Simulation summary

With MS2, we obtain for a sheet of Ga2TeSe (P-3m1) (2 layers) a calculated energy gap of 1.4 eV. Experiment gives GaTe0.5Se0.5 (alloy, monoclinic, C2/m) a band gap of 1.8 eV (nanostructure, photoluminescence).
Calculations on a two-dimensional crystal of Ge4SeS3 with SevenNet-l3i5 (machine-learned potential) yield a maximum phonon frequency at Γ (simulation cell) of 269.0 1/cm and an alloy formation energy referenced to the corresponding GeSe and GeS sheets of 2.154 meV per atom.
Calculations on the (100) MnYAs2 surface (P4/nmm) (film thickness 3.9 Å) with PBE yield a near-Fermi-level density of states (DOS, window half-width ≈ 0.2 eV) of 0.536 states/eV per atom, an electron spin polarization in an energy window around E_F of -17.51 % and a largest on-site spin moment of 2.169 μ_B.
With r²SCAN, we obtain for hexagonal lutetium oxide a static dielectric constant ε_0 of 20. Measurements on Lu2O3 (cubic, Ia-3) find a static permittivity of 12.5 (bulk value).
With LDA (VWN), we obtain for Al8Ni2Co4RhPt (I4/mmm) a net magnetic moment μ of 0.1 Bohr magnetons per atom.
With LDA, we obtain for BeGeAs2 (R3m) a near-Fermi-level density of states (DOS, window half-width ≈ 0.4 eV) of 0.074 states/eV per atom.
With LDA, we obtain for Ga3Mn6MgAs3 (P-6m2) a net magnetic moment μ of 0.9 Bohr magnetons per atom.
Calculations on the neutral V_Se defect (next to 3 Nb) in WNbSe4 (P-6m2) (24-atom host supercell) with PBE yield a near-Fermi-level density of states (DOS, window half-width ≈ 0.4 eV) of 0.276 states/eV per atom.
Calculations on the P_S defect (next to 1 Mg and 3 Zn) in ZnCdMg2S4 (R3m) (on 1 of 16 sublattice sites) with MS2 (remark: doubtful) yield a total magnetic moment per cell of 1 μ_B and a largest on-site spin moment of 0.292 μ_B.
With PBEsol, we obtain for the (11-20) PdPtSbSn surface (P3m1) (film thickness 8.2 Å) a near-Fermi-level density of states (DOS, window half-width ≈ 0.2 eV) of 0.565 states/eV per atom.
Calculations on the (11-20) surface of Ga2AlP2Sb (P3m1) (6.0 Å film) with PBE+D3 yield an IP of 5.0 eV.
Calculations on a neutral Ge-on-Si antisite (site 1 of 2) in GeSi3O8 (Cmmm) (24-atom cell) with HSE06@PBE yield a calculated widest DOS gap near the Fermi level E_F of 5.796 eV and a calculated E_LUMO − E_HOMO of 5.796 eV.
With r²SCAN, we obtain for the neutral Ga_Al defect in AlGa2PAs2 (Imm2) (30-atom host supercell) a calculated widest DOS gap near the Fermi level E_F of 1.521 eV and a calculated E_LUMO − E_HOMO of 1.521 eV.
With PET-MAD-S 1.6 (machine-learned potential), we obtain for the (11-20) TiMgB4 surface (P6/mmm) (film thickness 4.5 Å) a surface energy γ of 3.2 J/m².
With PBE, we obtain for the (11-20) Cd3SSeTe surface (P3m1) (film thickness 6.5 Å) a calculated energy gap of 1.6 eV.
Calculations on the neutral Co_Ni defect (site 2 of 2) in Ni4CoSi10 (Immm) (30-atom host supercell) with vdW-DF-cx yield a near-Fermi-level density of states (DOS, window half-width ≈ 0.4 eV) of 0.183 states/eV per atom.
With LDA, we obtain for the (010) monoclinic zirconia surface (film thickness 5.2 Å) (remark: doubtful: it includes the strain energy of another functional's geometry) a surface energy γ of 2.6 J/m². When ZrO2 (monoclinic, P21/c) is measured, the mean surface energy is 1.9 J/m² (surface enthalpy, derived from calorimetric data).
With mBJ, we obtain for LuYGe2O7 (C2) a calculated energy gap of 6.1 eV.
With HSE06, we obtain for a two-dimensional crystal of ZrSSe (P-3m1) (4 layers thick) an IP of 6.2 eV.
With PBE, we obtain for the (11-20) surface of CdBeSeTe (P3m1) (10.4 Å film) an electron affinity (EA) of 3.9 eV.
Calculations on the (11-20) CdCs4AsP surface (R3m) (film thickness 6.2 Å) with PBEsol yield an electron affinity (EA) of 1.2 eV.
Calculations on K2SBr3I3 (R3m) with LDA yield a formation energy of -1.1 eV per atom.
Calculations on the (11-20) SnPbSb2 surface (P-6m2) (film thickness 5.1 Å) with PBE yield a surface energy γ of 0.3 J/m².
With PBE, we obtain for MgScInC2 (P-4m2) a V/N of 16 Å³ per atom.